First-principles data

GaIn in R-3m by PBEsol → volume 22 Å³/atom
rock-salt AlN by HSE06 → calculated smallest direct gap 6.943 eV; vs observed: AlN (F-43m): smallest direct gap 5.93 eV (film, spectroscopic ellipsometry)
NbWS<sub>4</sub> in P-6m2, #187, under biaxial strain of +4.5% in the (0001) plane by r2SCAN+D3(BJ)-ATM → lowest optical phonon at the zone centre (negative if imaginary) 22.01 cm⁻¹
Ti<sub>2</sub>BSn in P6<sub>3</sub>/mmc, #194 by rSCAN → density of states within about 0.2 eV of the Fermi level 0.331 states/eV per atom
Ti2Ta2Si3Ge in Pmm2, +1.2% biaxial strain in the (001) plane by MACE-MPA-0 (machine-learned potential) → energy relative to the unstrained cell 3.165 meV/atom, mean in-plane stress, positive in tension 2.659 GPa
Hg<sub>3</sub>Mg<sub>3</sub>SeTe<sub>5</sub> in P3m1, #156 by r2SCAN → hole mass (harmonic mean over directions) 0.211 m_e
Ga<sub>2</sub>AsSb in R3m, #160, +3% [0001] uniaxial strain by PBE → density of states within about 0.2 eV of the Fermi level 0.028 states/eV per atom
TiCo<sub>2</sub>NiSi<sub>2</sub> in Pmc2<sub>1</sub>, #26, -3% [100] uniaxial strain by PBEsol → lattice constant a 3.411 Å, lattice constant b 7.692 Å, lattice constant c 5.211 Å, density 6.817 g/cm³, mean distance to the nearest neighbour 2.344 Å, shortest distance from Ti to its first shell of neighbours 2.485 Å
W by PBEsol → bulk modulus 337 GPa; vs observed: bulk modulus 312 GPa
Mo<sub>2</sub>S<sub>3</sub>Se in P3m1, #156 by PBE+D3(BJ) → volume 18 Å³/atom
HfZrO<sub>4</sub> in Pmmn, #59, +1.6% uniaxial deformation along [100], cell otherwise fixed by PBE → calculated band gap 4.1 eV
Cu<sub>2</sub>InSb in P4/mmm, #123 by PBEsol (remark: doubtful) → density of states within about 0.2 eV of the Fermi level 0.371 states/eV per atom
SnPbSSe, sheet by LDA (remark: doubtful) → electron affinity 3.1 eV
cubic perovskite YAlO<sub>3</sub>, pressurized to 2.5 GPa by PBEsol → mean electron mass 0.45 m_e
CdSc2S4 in I-4 by r2SCAN → volume 27 Å³/atom
HfTiZr<sub>2</sub>S<sub>8</sub> in C222, #21 by PBE → lattice constant a 7.092 Å, lattice constant b 11.11 Å, lattice constant c 7.093 Å, density 3.954 g/cm³, mean distance to the nearest neighbour 2.477 Å, shortest distance from Hf to its first shell of neighbours 2.513 Å